Simulation summary

r2SCAN run on χ-WCo₃, -1% biaxial strain parallel to (0001) finished: lowest q = 0 optical phonon frequency ν_opt (minus sign if imaginary) = 104.9 1/cm
sX-LDA run on 2H-GaP, +1.5% (112̄0) biaxial strain, out-of-plane dimension fixed finished: theoretical band gap = 1.69 eV [lab value: GaP (P63mc): band gap = 2.19 eV (nanostructure, film, 10 K, photoluminescence excitation)]
vdW-DF3-opt2 run on h-BN finished: average volume per atom = 8.9 Å³/atom [lab value: volume = 9.04 Å³/atom (diffraction)]
OFR2 run on cubic Hf1 Si7 (space group Fm3̄m) finished: average volume per atom = 14.8 Å³/atom
PET-OMAD-S (machine-learned potential) run on L21 VNi₂Ga finished: isotropic shear modulus μ (Hill approximation) = 34.93 GPa, VRH-averaged elastic modulus E = 98.81 GPa, elastic stiffness constant C11 = 194.8 GPa, elastic stiffness constant C12 = 190.8 GPa, elastic stiffness constant C44 = 107.0 GPa, Poisson's ratio (Voigt–Reuss–Hill average) = 0.414
PBEsol run on stannite-type Cu₂ZnGeSe₄, +2% biaxial strain parallel to (001) finished: total energy per atom referenced to zero strain = 3.980 meV atom⁻¹, ⟨σ∥⟩ (tension positive) = 1.448 GPa
HSE06 run on tetragonal Ge1 In2 Mg1 N4 (space group I4̄2m), -0.5% biaxial strain parallel to (100) finished: lattice parameter c = 9.218 Å, density = 5.904 g cm⁻³, avg. NN distance rNN = 1.969 Å, shortest Ge–neighbor distance in the first coordination shell = 1.873 Å, maximum distance from Ge to its first-shell neighbors = 1.873 Å, strain along the (100) plane normal = 0.555 %
BLYP run on GeC (space group P42/mnm) finished: mean high-frequency relative permittivity = 8.059, mean long-wavelength refractive index = 2.839, extraordinary minus ordinary refractive index = -0.085
LDA run on tetragonal Al1 Pd1 Rh1 Zn1 (space group P4mm) finished: formation energy from the elements = -0.79 eV atom⁻¹
r2SCAN-L run on BaIrRhB2 (space group I-4m2) finished: DOS within ~0.2 eV of EF = 0.230 states/eV per atom
r2SCAN run on tetragonal Au1 Ga1 Se2 (space group I4̄2m) finished: hole effective mass (harmonic mean over directions) = 0.543 m₀
rMGGAC run on AlGaN2 (space group R3m), -0.8% biaxial strain in the (0001) plane finished: theoretical Eg^dir = 3.406 eV